Simulation summary

## In5P2Sb3(100) (space group Imm2, orthorhombic), 4.4 Å thick film
PBEsol results
electron affinity (EA): 3.7 eV

## Sb4S3Te3, 2D form
optB88-vdW results
electron affinity (EA): 4.9 eV

## Sn2SSe (space group P21/m), sheet, 2 layers
rev-vdW-DF2 results
electron affinity (EA): 3.8 eV

## In2GaSbAs2(11-20) (space group P3m1, trigonal), 8.8 Å thick film
HSEsol results
electron affinity (EA): 3.9 eV

## MgO (space group Fm-3m), (001) surface, 17.0 Å film
HSE06+D3(BJ) results
electron affinity (EA): 1.4 eV
observed: MgO (Fm-3m): electron affinity = 0.85 eV

## LiScS2 (space group P-6m2), (11-20) surface, 13.0 Å film
PBEsol results
electron affinity (EA): 3.7 eV

## brannerite CdV2O6(010), 7.1 Å thick film
PBEsol results
electron affinity (EA): 4.7 eV

## SnSiC2(11-20) (space group R3m, rhombohedral), 10.0 Å thick film
r2SCAN results
electron affinity (EA): 4.5 eV

## beta-Si3N4(0001) (space group P6_3/m, hexagonal), 7.3 Å thick film
PBEsol results
electron affinity (EA): 3.9 eV
observed: Si3N4 (amorphous): electron affinity = 2.1 eV

## In3AsSb2(11-20) (space group P3m1, trigonal), 6.8 Å thick film
PBEsol results
electron affinity (EA): 4.5 eV

## HfPtS2Se2 (space group Pm, monoclinic), 2D form, 2L
rev-vdW-DF2 results
remark: doubtful
electron affinity (EA): 5.7 eV

## ilmenite LiNbO3(11-20), 10.4 Å thick film
PBE results
electron affinity (EA): 3.3 eV
observed: LiNbO3 (R3c): electron affinity = 1.5 eV

## WSeTe (space group R3m), sheet, 1 layer
r2SCAN+D3(BJ) results
remark: doubtful
electron affinity (EA): 3.2 eV

## MgZnO2(10-10) (space group R-3m, rhombohedral), 5.2 Å thick film
PBE0@PBE results
electron affinity (EA): 2.8 eV

## Rb2ClBr(110) (space group P4/mmm, tetragonal), 5.8 Å thick film
PW91 results
electron affinity (EA): 1.7 eV

## BaTe, slab cut parallel to the (110) plane, thickness ≈ 10 Å, Pb substituted for the outermost Ba
PBEsol results
electron affinity (EA): 4.5 eV

## AlSb (space group F-43m), (110) surface, 8.8 Å film
RPBE results
electron affinity (EA): 3.9 eV
observed: electron affinity = 3.65 eV (single crystal, (110) face, photoelectric threshold minus gap)

## 2H-WS2, 2D form, 4L
LDA results
electron affinity (EA): 4.3 eV
observed: WS2 (R3m): electron affinity = 3.62 eV (film, 1 layer, inverse photoemission with UPS)

## CdSe(11-20) (space group P6_3/mmc, hexagonal), 10.2 Å thick film
PBEsol+D3(BJ) results
electron affinity (EA): 4.9 eV
observed: CdSe (wurtzite, P63mc): electron affinity = 4.95 eV (300 K)

## SiP, As_{P} center (site 3 of 3) in a sheet, sublattice concentration 1/18
PBE results
remark: doubtful
electron affinity (EA): 3.9 eV

## BiSbSTe2, 2D form
PBE results
remark: doubtful
electron affinity (EA): 3.1 eV

## In5P4As(100) (space group Imm2, orthorhombic), 4.2 Å thick film
PBE results
electron affinity (EA): 3.6 eV

## α-PbO2-type GeO2(100), 4.3 Å thick film
PBEsol results
electron affinity (EA): 6.1 eV

## SnO2, slab cut parallel to the (100) plane, around 7 Å in thickness
r2SCAN+rVV10 results
electron affinity (EA): 6.5 eV

## MoPBr (space group R3m, rhombohedral), 2D form, 1 ML
LDA results
remark: doubtful
electron affinity (EA): 3.5 eV

## GaS (space group P-6m2, hexagonal), 2D form, 3L
PBE+D3(BJ) results
electron affinity (EA): 4.0 eV

## wurtzite GaAs(11-20) (space group P6_3mc, hexagonal), 10.0 Å thick film
PBEsol results
electron affinity (EA): 3.9 eV
observed: GaAs (cubic, F-43m): electron affinity = 4.07 eV

## SnGe4Si(11-20) (space group P3m1, trigonal), H-terminated 8.3 Å slab
PBE results
electron affinity (EA): 3.6 eV

## SnPtS4 (space group C2/m, monoclinic), 2D form, 3L
optB88-vdW results
electron affinity (EA): 5.4 eV

## Y3In2N5 (space group R-3m), (11-20) surface, 6.9 Å film
PBE results
electron affinity (EA): 3.1 eV

## Zn2PBr (space group P3m1, trigonal), 2D form, 1 ML
r2SCAN+D3(BJ) results
remark: doubtful
electron affinity (EA): 3.7 eV

## Hf2SSe3 (space group Pm, monoclinic), 2D form, 3L
r2SCAN+rVV10 results
remark: doubtful
electron affinity (EA): 5.2 eV